DFT results

Compound, Symmetry, Case, expt., Functional, Remark, Result
zinc blende ZnO, -, -, "ZnO (zincite, P63mc): bulk modulus 139.4 GPa (polycrystal, 298 K, adiabatic, 99% dense, ultrasonic interferometry)", rev-vdW-DF2, -, K0 137 GPa
δ-TiH2, -, -2.25% (110) biaxial strain, unstrained TiH2 (Fm-3m): volume 7.42 Å³/atom (diffraction), DFT (PBEsol), -, atomic volume 7 Å³/atom
normal spinel MgAl2O4, -, -, "density 3.58 g/cm³ (293 K), a = 8.083 Å (face-centred cubic)", DFT (PBEsol), -, density 3.549 g/cm³; ⟨dNN⟩ 1.926 angstrom; unit cell dimension a 8.106 angstrom; minimum pair distance r_min around Al sites 1.923 angstrom
YLu3Ni4Sb4, "P-43m, No. 215", pressurized to 12 GPa, -, MACE-MPA-0 (machine-learned potential), -, atomic volume 19 Å³/atom
MnNi3Ge2O8, Pmc21, -, -, PBE+U, -, net magnetization 0.0 μ_B/atom
ZrW2MoN4, "P3m1, No. 156", -, -, DFT (PBEsol), -, formation enthalpy -0.7 eV/atom
PtSi, "P213, No. 198", -, PtSi (Pnma): volume 14.95 Å³/atom (diffraction), MACE-MPA-0 (machine-learned potential), -, atomic volume 15 Å³/atom
BaAl2HfO6, "P4/mmm, No. 123", -, -, LAK, doubtful: it includes the strain energy of another functional's geometry, formation enthalpy -3.1 eV/atom
AlCoPtNi, "Pmmm, No. 47", under uniaxial strain of +1% in the [001] direction, -, DFT (PBEsol), -, maximum distance from Al to its first-shell neighbors 2.616 angstrom; ⟨ε⊥⟩ -0.361 %
chalcopyrite MgSiN2, "I-42d, No. 122", under uniaxial strain of -0.5% in the [001] direction, -, MACE-MPA-0+D3(BJ) (machine-learned potential), -, atomic volume 11 Å³/atom
MnHfSi, "P63/mmc, No. 194", -, -, WC, doubtful, lowest Γ-point phonon frequency excluding acoustic modes (imaginary reported as negative) -170.9 cm⁻¹
rutile MgF2, "P42/mnm, No. 136", +2% (001) biaxial strain, unstrained MgF2 (P42/mnm): volume 10.88 Å³/atom (diffraction), DFT (PBE), -, atomic volume 12 Å³/atom
ordered BaZr0.5Ti0.5O3, "P4mm, No. 99", -, "BaZr0.5Ti0.5O3 (alloy, Pm-3m): band gap 3.3 eV (diffuse reflectance)", r2SCAN+rVV10, -, calculated E_gap 2.8 eV
K2Sn2CS, P3m1, +2.25% shear strain between [1-100] and [0001], -, PET-MAD-S 1.6 (machine-learned potential), -, total energy per atom referenced to zero strain 0.543 meV per atom; shearing stress (τ) 0.267 GPa
rock-salt TiN, Fm-3m, -2% uniaxial strain along [001], -, DFT (PBE), -, density of states within about 0.2 eV of the Fermi energy 0.417 states/eV per atom; average Fermi velocity 7.111 10⁵ m/s; total energy per atom referenced to zero strain 6.797 meV per atom; uniaxial stress σ (positive in tension) -11.52 GPa
Ni4TiSiO8, F-43m, -, -, DFT (PBEsol), -, conduction-band effective mass 1.74 m₀
ZnIn2, "I4/mcm, No. 140", -, -, DFT (PBE), -, unit cell dimension a 7.031 angstrom; c 5.575 angstrom; density 7.109 g/cm³; ⟨dNN⟩ 2.928 angstrom
NbVNi6, "C2/m, No. 12", under uniaxial strain of +1% in the [001] direction, -, vdW-DF-C09, -, calculated E_gap 0.0 eV
IrNiSi4, "P4/mmm, No. 123", -, -, DFT (LDA), -, formation enthalpy -0.5 eV/atom
Y3Si6N11, "P4bm, No. 100", -1.5% (110) biaxial strain, -, GFN1-xTB (tight binding), doubtful, directionally averaged hole effective mass (harmonic mean) 4.245 m₀
TiRuIrAl, "P4mm, No. 99", +3.6% (110) biaxial strain, -, DFT (PBEsol), without LO-TO splitting, highest-frequency Γ mode without LO–TO splitting 373 cm⁻¹
CdInGaSe4, "I-4, No. 82", "(110) biaxial strain, ε∥ = -4.5%, ε⊥ = 0", -, DFT (PBEsol), -, calculated E_gap 0.9 eV
FeCoSi4, "R-3m, No. 166", -, -, DFT (PBEsol), -, unit cell dimension a 3.780 angstrom; c 18.49 angstrom; density 4.945 g/cm³; ⟨dNN⟩ 2.312 angstrom; smallest first-neighbour distance of iron 2.314 angstrom; maximum distance from Fe to its first-shell neighbors 2.318 angstrom
Mo2Se3Te, P3m1, -2% biaxial strain in the (0001) plane, "Mo2Se3Te (alloy, P63/mmc): optical gap 1.42 eV (1 layer, photoluminescence peak)", hybrid DFT (HSE06), -, calculated smallest direct gap 1.659 eV